First-principles data

SCAN run on Pb3ZnSe4 (space group R-3m) finished: calculated band gap = 0.41 eV
GGA-PBE run on Au3VSe3S (space group R3m) finished: elastic constant C13 = 24.19 GPa, elastic constant C33 = 51.63 GPa, elastic constant C44 = 16.61 GPa
PBE+D3(BJ) run on BiTaS2Se2 (space group Cm), under uniaxial strain of +3% in the [010] direction finished: volume = 24.4 Å³/atom
GGA-PBE run on KGdCr2O6 (space group P4/mmm), (001)-plane biaxial strain: -4.5% finished: net magnetic moment = 1.10 μB/atom
DFT-LDA run on wurtzite InN (space group P63mc), +0.8% biaxial strain in the (0001) plane finished: calculated band gap = 0.00 eV; vs observed: unstrained InN (wurtzite, P63mc): band gap 0.69 eV (298 K)
vdW-DF-C09 run on Li2AgIn (space group F-43m) (remark: without LO-TO splitting) finished: highest zone-center phonon frequency = 372 cm-1
GGA-PBEsol run on ordered AlAs0.4Sb0.6 (space group I-4m2), (001)-plane biaxial strain: +1% finished: energy relative to the unstrained cell = 1.407 meV/atom, mean in-plane stress, positive in tension = 0.859 GPa
MACE-MPA-0 (machine-learned potential) run on Fe5Pt2Ni4Ag (space group Pmm2) finished: formation energy = -0.02 eV/atom
GGA-PBE run on Na3Ag2 (space group P4/mmm), +3% shear strain between [100] and [001] finished: density of states within about 0.2 eV of the Fermi level = 0.284 states/eV per atom
r2SCAN meta-GGA run on titanium aluminide (space group P-6m2) (remark: without LO-TO splitting) finished: highest zone-center phonon frequency = 346 cm-1
GGA-PBE run on CdZn2O3 (space group C2) finished: volume = 13.7 Å³/atom
rigid-ion Morse (force field) run on ordered Mg0.5Zn0.5O (space group P3m1), (0001)-plane biaxial strain: -0.8% finished: volume = 11.8 Å³/atom
GGA-PBE run on WGe3O8 (space group C2) finished: mean electron effective mass = 0.74 m_e
GGA-PBEsol run on Rb5CuSe3 (space group P-62m), +3% biaxial strain in the (11-20) plane, other dimensions held (remark: doubtful: the gap is so narrow that the bands may be inverted) finished: hole mass (harmonic mean over directions) = 2.788 m_e
GGA-PBEsol run on niobium disulfide (space group I41/a) finished: formation energy = -0.96 eV/atom; vs observed: NbS2 (phase not stated): formation enthalpy -356 kJ/mol, or -1.23 eV/atom (298.15 K)
PET-OMAD-S (machine-learned potential) run on B2 TiRu (space group Pm-3m), (001)-plane biaxial strain: -0.8% finished: energy relative to the unstrained cell = 2.520 meV/atom, mean in-plane stress, positive in tension = -3.613 GPa
r2SCAN meta-GGA run on ordered Hg0.5Zn0.5S0.5Te0.5 (space group Pmm2), (001)-plane biaxial strain: +1.6% finished: volume = 27.2 Å³/atom
PBEsol+U run on Cd4Zn3SeTe6 (space group R3m) finished: hole mass (harmonic mean over directions) = 0.190 m_e
DFT-LDA run on ordered In0.75Ga0.25Sb (space group P-43m) finished: Vickers hardness (empirical estimate) = 3.527 GPa, longitudinal speed of sound in a polycrystal = 3.700 km/s, transverse speed of sound in a polycrystal = 2.006 km/s, elastic Debye temperature = 209.4 K
GGA-PBEsol run on Rb2AgInF6 (space group Fm-3m), lattice fixed to that of Cs2AgInF6 (remark: without LO-TO splitting) finished: highest zone-center phonon frequency = 473 cm-1
PBE+D3(BJ) run on AuInS2 (space group P3m1) finished: lattice constant a = 4.130 Å, lattice constant c = 6.672 Å, density = 6.333 g/cm³, mean distance to the nearest neighbour = 2.468 Å
DFT-LDA run on cubic barium titanate (space group Pm-3m) finished: formation energy = -3.53 eV/atom; vs observed: BaTiO3 (P4mm): formation enthalpy -1659.8 kJ/mol (298 K)
GGA-PBE run on cesium lead bromide (space group I4/mcm) finished: volume = 42.1 Å³/atom; vs observed: CsPbBr3 (Pnma): volume 39.83 Å³/atom (diffraction)
PW91 run on BeCdNBr (space group P3m1), at 5 GPa finished: calculated smallest direct gap = 0.668 eV
GGA-PBEsol run on cupric oxide (space group P63mc) finished: density of states within about 0.2 eV of the Fermi level = 1.107 states/eV per atom, mean Fermi velocity = 2.412 10⁵ m/s
PET-OMAD-S (machine-learned potential) run on Pb3C2Ge (space group P3m1) finished: lowest optical phonon at the zone centre (negative if imaginary) = 21.08 cm⁻¹
GGA-PBEsol run on indium monotelluride (space group Pnnm) finished: density = 6.768 g/cm³, mean distance to the nearest neighbour = 2.851 Å, lattice constant a = 4.605 Å, lattice constant b = 11.70 Å, lattice constant c = 4.415 Å, mean distance from the Te site to its 3 nearest neighbours = 2.904 Å; vs observed: InTe (I4/mcm): density 6.29 g/cm³ (298 K)
EAM (force field) run on TiAl5 (space group P-3m1) finished: elastic constant C44 = 13.75 GPa, Poisson's ratio (Hill average) = 0.366, longitudinal speed of sound in a polycrystal = 6.010 km/s, transverse speed of sound in a polycrystal = 2.766 km/s, elastic Debye temperature = 359.2 K
LAK run on ordered Mg0.25Zn0.75Te (space group Pmm2) finished: formation energy = -0.69 eV/atom
GGA-PBE run on rutile cobalt(II) fluoride, (001)-plane biaxial strain: -3.6% finished: volume = 11.6 Å³/atom; vs observed: unstrained CoF2 (P42/mnm): volume 11.69 Å³/atom (diffraction)
GGA-PBE run on Ru4RhCoAl6 (space group P4mm), (001)-plane biaxial strain: +2.25% (remark: doubtful) finished: density of states within about 0.4 eV of the Fermi level = 0.568 states/eV per atom
SevenNet-l3i5 (machine-learned potential) run on Zn3Al2O6 (space group R3m) finished: bulk modulus = 165 GPa